compound & symmetry & case & lab value & method & remark & average volume per atom [A^3/atom] \\
\hline
C$_{18}$H$_{14}$O$_{2}$Se$_{2}$ & P$\bar{1}$ & at 1 GPa & - & BEEF-vdW & - & 11 \\
Ti$_{5}$RuFe$_{4}$ & P4/mmm & +1.6% uniaxial strain along [110] & - & BEEF-vdW & - & 13 \\
La$_{6}$MoO$_{12}$ & R$\bar{3}$ & - & - & DFT (r2SCAN) & - & 16 \\
Rb$_{2}$CuAgHfTe$_{4}$ & C222 & at 1 GPa & - & PET-OMat-S (machine-learned potential) & - & 33 \\
PbSn$_{2}$ZnS$_{4}$ & P2/m & - & - & DFT (LDA) & - & 22 \\
Mg$_{4}$Hg$_{3}$S$_{6}$Se & R3m & - & - & DFT (r2SCAN) & - & 25 \\
Ag$_{4}$Au$_{5}$Zn & P2/m & -0.5% uniaxial strain along [100] & - & PET-MAD-S 1.6 (machine-learned potential) & - & 17 \\
SnGeSSe$_{3}$ & P3m1 & - & - & HSE06+D3 & - & 24 \\
AuNi$_{2}$InSn$_{4}$ & P$\bar{3}$m1 & -0.5% biaxial strain in the (11-20) plane & - & DFT (PBEsol) & - & 20 \\
CoIn2TiO6 & R3 & +2.25% biaxial strain in the (0001) plane & - & PET-OMat-S (machine-learned potential) & - & 12 \\
Ta$_{2}$Ga & I4/mmm & - & - & PET-OMat-S (machine-learned potential) & - & 17 \\
Hf$_{2}$TiPd$_{4}$P$_{4}$ & Pm & -1.5% uniaxial strain along [001] & - & DFT (r2SCAN) & - & 16 \\
ZrPdGe2 & P4/nmm & - & - & MACE-MPA-0 (machine-learned potential) & - & 18 \\
CdPbSSe & R3m & - & - & PET-OMAD-S (machine-learned potential) & - & 24 \\
KSbF$_{6}$ & R$\bar{3}$ & - & - & hybrid DFT (HSE06) & - & 16 \\
YOI & R-3m & -2.4% biaxial strain in the (0001) plane & - & SevenNet-l3i5+D3(BJ) (machine-learned potential) & - & 22 \\
FeCoNi$_{2}$ & I4/mmm & -1.2% biaxial strain in the (001) plane & - & DFT (PBEsol) & - & 10 \\
Ba$_{2}$PbUO$_{6}$ & Fm$\bar{3}$m & - & - & DFT (PBEsol) & - & 18 \\
RbK4CuAs2 & R-3m & - & - & DFT (PBEsol) & - & 31 \\
Mg$_{2}$Zr$_{2}$Sc & I4/mmm & - & - & DFT (r2SCAN) & - & 23 \\
LuScSe$_{2}$ & P$\bar{3}$m1 & - & - & DFT (r2SCAN) & - & 21 \\
Co$_{5}$PdNi$_{2}$ & R3m & at 10 GPa & - & DFT (r2SCAN) & - & 11 \\
Pd9Ni2Au & P4/mmm & at 12 GPa & - & EAM (force field) & - & 14 \\
WGe$_{2}$ & I4/mmm & - & - & LAK & - & 15 \\
anticotunnite Li$_{2}$O & - & -1.5% uniaxial strain along [001] & unstrained Li2O (Fm-3m): volume 8.22 Å³/atom (diffraction) & hybrid DFT (HSE06) & - & 7 \\
Y$_{2}$Pt$_{4}$ZnIn$_{3}$ & P$\bar{4}$m2 & - & - & DFT (r2SCAN) & - & 21 \\
KAuC2N2 & R-3m & - & KAuC2N2 (R-3): volume 22.41 Å³/atom (diffraction) & DFT (PBEsol) & doubtful: two programs disagree under PBEsol & 22 \\
Ag$_{2}$CuIn$_{2}$ & I4mm & - & - & vdW-DF3-opt1 & - & 18 \\
Ga$_{3}$Al$_{3}$P$_{4}$N$_{2}$ & P3m1 & -1.2% biaxial strain in the (11-20) plane & - & PBEsol+D3(BJ)-ATM & - & 16 \\
Hf$_{3}$Zr$_{2}$N$_{5}$ & C2/m & - & - & DFT (PBEsol) & - & 12 \\
Na$_{3}$VTe$_{4}$ & I$\bar{4}$3m & - & - & DFT (LDA) & - & 28 \\
Sr3Zn6Ga3PbGe2 & Fmm2 & - & - & DFT (r2SCAN) & - & 21 \\